First-principles data

Ti2NbC2N in P63/mmc, (20-21) surface
functional: GGA-PBEsol
surface energy: 2.66 J/m²

IrGaGe in P4mm
functional: GGA-PBEsol
magnetic moment: 0.00 μB per atom

hexagonal Ge2Sb2Te5 in P-3m1
functional: rev-vdW-DF2
magnetic moment: 0.00 μB per atom

CsKSn2Sb2 in P3m1
functional: HSE
calculated band gap: 0.66 eV

YSi8O in P-3m1, temperature: 300
functional: Boltzmann equation in PET-MAD, on a structure that the potential relaxed and DFT didn't
mean lattice thermal conductivity at 300 K by the Boltzmann equation in a learned potential: 28.80 W/(m K)
lattice thermal conductivity in its best direction at 300 K by the Boltzmann equation in a learned potential: 36.78 W/(m K)
lattice thermal conductivity in its worst direction at 300 K by the Boltzmann equation in a learned potential: 12.83 W/(m K)
ratio of the best direction's lattice thermal conductivity to the worst's at 300 K by the Boltzmann equation in a learned potential: 2.87
mean lattice thermal conductivity with one isotope of each element at 300 K by the Boltzmann equation in a learned potential: 30.49 W/(m K)
mean width of the phonons, as a share of their frequency, at 300 K by the Boltzmann equation in a learned potential: 0.52 %

NiV(PO4)2 in P21/m
functional: r2SCAN+U
magnetic moment: 0.00 μB per atom

Hf3Ti2SnB8 in P3m1
functional: phonons alone in r2SCAN, at 300 K
mean free path of electrons at 300 K in r2SCAN: 26.4 nm

VS2 in P63/mmc
functional: HSE06+D3
volume: 16.3 Å³ per atom

Al2WO6 in P42/mnm
functional: r2SCAN+U
volume: 9.6 Å³ per atom

PbLa4Ti4O15 in P-3c1
functional: PBEsol, of the electrons alone, at long wavelengths
refractive index: 2.557
birefringence: 0.161

Cu5MgO8 in I-4m2
functional: Boltzmann equation in r2SCAN+U
remark: without scattering by spins
ratio of the best direction's lattice thermal conductivity to the worst's at 300 K by the Boltzmann equation in r2SCAN+U: 1.19
lattice thermal conductivity in its worst direction at 300 K by the Boltzmann equation in r2SCAN+U: 12.15 W/(m K)
mean lattice thermal conductivity at 300 K by the Boltzmann equation in r2SCAN+U: 13.67 W/(m K)

Na2LiSi3 in C2/c
functional: HSE
calculated least direct gap: 1.34 eV

NiSc4N4H in Immm
functional: Meep, on r2SCAN
wire-grid extinction ratio at 193 nm: 31.5 dB
wire-grid transmittance at 193 nm: 27 %

TaON in I41md
functional: r²SCAN
bulk modulus: 221 GPa

GaO in Amm2
functional: r²SCAN
bulk modulus: 76 GPa

MgHf3B8 in Pmmm, (001) surface
functional: r²SCAN
surface energy: 2.90 J/m²

Mn2ZnAl6Sb6Te3 in R3, gap: HSE06, wavelength: 248, thickness: 500
functional: an independent-particle absorption spectrum (r2SCAN+rVV10, shifted to HSE06's gap)
calculated height of the onset of absorption above the band gap: 0.30 eV
refractive index at 248 nm: 2.47
birefringence at 248 nm: 0.324

MgSi4C4 in P-3m1
functional: r2SCAN+rVV10
magnetic moment: 0.00 μB per atom

CaHg3Ti4O12 in R3
functional: r2SCANh
remark: without LO-TO splitting
highest zone-center phonon: 769 cm⁻¹

BaPo in P63/mmc, temperature: 300
functional: Boltzmann equation in r2SCAN+rVV10
mean lattice thermal conductivity at 300 K by the Boltzmann equation in r2SCAN: 2.52 W/(m K)
lattice thermal conductivity in its worst direction at 300 K by the Boltzmann equation in r2SCAN: 2.30 W/(m K)
ratio of the best direction's lattice thermal conductivity to the worst's at 300 K by the Boltzmann equation in r2SCAN: 1.29
mean width of the phonons, as a share of their frequency, at 300 K by the Boltzmann equation in r2SCAN: 1.27 %
share of the lattice thermal conductivity that is tunnelling between modes at 300 K by the Boltzmann equation in r2SCAN: 4.51 %

TiV2Pt6 in Immm
functional: r²SCAN
volume: 14.8 Å³ per atom

HfSiO4 in I41/amd, temperature: 300
functional: HSE
lattice thermal conductivity in its best direction at 300 K by the Boltzmann equation in HSE06: 22.09 W/(m K)
mean lattice thermal conductivity with one isotope of each element at 300 K by the Boltzmann equation in HSE06: 20.05 W/(m K)
share of the heat-carrying phonons' scattering that is by four-phonon collisions at 300 K by the Boltzmann equation in HSE06: 3.5 %
free path beyond which half of the heat is carried at 300 K by the Boltzmann equation in HSE06: 82.2 nm
lattice thermal conductivity along a at 300 K by the Boltzmann equation in HSE06: 18.83 W/(m K)
lattice thermal conductivity along b at 300 K by the Boltzmann equation in HSE06: 18.83 W/(m K)
experiment: thermal conductivity 13.3 W/(m K) (polycrystal, 97.6% dense, 303 K, laser flash and hot disk)

V2B3 in Cmcm
functional: r²SCAN
shear modulus: 254 GPa
Young's modulus: 591 GPa

bcc SF6 in Im-3m
functional: HSE
calculated band gap: 8.58 eV

YTe2 in P-3m1
functional: r2SCAN+D4
volume: 35.1 Å³ per atom

HgZnSn2P4 in I-4
functional: r²SCAN
formation energy: -0.14 eV per atom

Sc4Ir8GaAl2Sn in P4/mmm
functional: GGA-PBEsol
shear modulus: 97 GPa
Young's modulus: 253 GPa

T′-phase La2CuO4, start: r²SCAN+U
functional: spin-polarised G0W0@r2SCAN+U
margin from the conduction edge up to the lowest empty d level by G0W0 from r2SCAN+U: 0.00 eV

HfSnO4 in Cmmm, temperature: 300, grain: 20
functional: GGA-PBEsol
lattice thermal conductivity along c at 300 K by the Boltzmann equation in PBEsol: 40.80 W/(m K)

Y2Au6Cd in Fmmm, (001) surface plane
functional: r²SCAN
surface energy: 0.81 J/m²

PaAsSe in P4/nmm
functional: r2SCAN+rVV10
largest atomic moment: 0.89 μB
magnetisation: 0.00 T
size of the spin polarisation at Fermi level: 0.00 %
lead of parallel spins over the best other order: -12 meV per magnetic atom

Cu2AlO2 in P-3m1
functional: r²SCAN
bulk modulus: 167 GPa